Simulation summary

* zinc-blende ZnSe in F-43m: GW (G0W0@LDA) calculated band gap 2.0 eV; vs experimental value: band gap = 2.6 eV (0 K)
* PbSrTi₂O₆ in P4mm: PW91 calculated band gap 1.9 eV; vs experimental value: Pb0.5Sr0.5TiO3 (alloy): optical gap = 3.55 eV (film)
* tetragonal lanthanum oxyfluoride, uniaxial ε_[110] = -3.6%, ε⊥ = 0: PBE+D3 calculated band gap 4.6 eV
* Hf2ZrTaSe8 in P2/m, +1% uniaxial strain along [010]: DFT-PBE calculated band gap 0.0 eV
* VHfS₂Se₂, sheet, uniaxial strain εxx = -1%, x ∥ shortest lattice vector: PW91 calculated band gap 0.0 eV
* Hf₂TiVO₈ in P-42m: DFT-PBE calculated band gap 0.2 eV
* Sn₂ZnO₃ in C2/m, +3% (001) biaxial strain, out-of-plane dimension fixed: DFT-PBEsol calculated band gap 1.3 eV
* Ti₄Al₂CN in P-3m1: DFT-PBEsol calculated band gap 0.0 eV
* TaWMo in Fmm2, +3% biaxial strain in the (001) plane: DFT-PBE calculated band gap 0.0 eV
* ferroelectric LN, biaxial ε∥ = +2.4%, (11-20) plane: revPBE calculated band gap 3.6 eV; vs experimental value: unstrained LiNbO3 (R3c): optical gap = 3.8 eV (single crystal, onset of fundamental absorption, approximate)
* HfO2 in Pca21: PBE+rVV10L calculated band gap 4.3 eV; vs experimental value: HfO2 (monoclinic, P21/c): band gap = 6.0 eV (approximate)
* Ca₂SbTaO₆ in I4/m, pressurized to 6 GPa: HSE03 calculated band gap 2.2 eV
* Si₄CSn₃ in Pm, +2.4% [100] uniaxial strain: TPSS calculated band gap 0.0 eV
* Mg₆PAs₃ in R-3m: HSE03 calculated band gap 1.2 eV
* MgCo₃O₄ in P3m1: r2SCANh (remark: not the ground state) calculated band gap 1.7 eV
* Pt2AgZn in Pmmm, +2% biaxial strain in the (100) plane, other dimensions held: optB88-vdW calculated band gap 0.0 eV
* Ga₇AlP₈ in P3m1: HSE06@PBE calculated band gap 2.1 eV
* cubic indium(III) nitride, +2% [111] uniaxial strain: SCAN calculated band gap 0.0 eV; vs experimental value: unstrained InN (zincblende, F-43m): band gap = 0.61 eV (direct)
* yttrium scandate in I4/mcm: DFT-HSE06 calculated band gap 4.5 eV; vs experimental value: YScO3 (amorphous): band gap = 6.0 eV (film)
* GeSn₃O₈ in C2/m: DFT-PBE calculated band gap 0.2 eV
* rock-salt cesium chloride in Fm-3m, pressurized to 4 GPa: GW (G0W0@PBE) calculated band gap 7.6 eV; vs experimental value: CsCl (Pm-3m) at ambient pressure: band gap = 8.3 eV
* Al3PAsSb in Imm2, on the lattice of Ga3PAsSb: DFT-PBE calculated band gap 1.1 eV
* MgTiO3 in P4mm, at 10 GPa: GW (G0W0@PBE) calculated band gap 4.1 eV; vs experimental value: MgTiO3 (R-3) at ambient pressure: band gap = 3.7 eV (298 K)
* MgZnO₂ in P3m1, +1.5% [0001] uniaxial strain: HSE06@PBE calculated band gap 3.5 eV; vs experimental value: MgZnO2 (alloy, P63mc): band gap = 4.5 eV (film)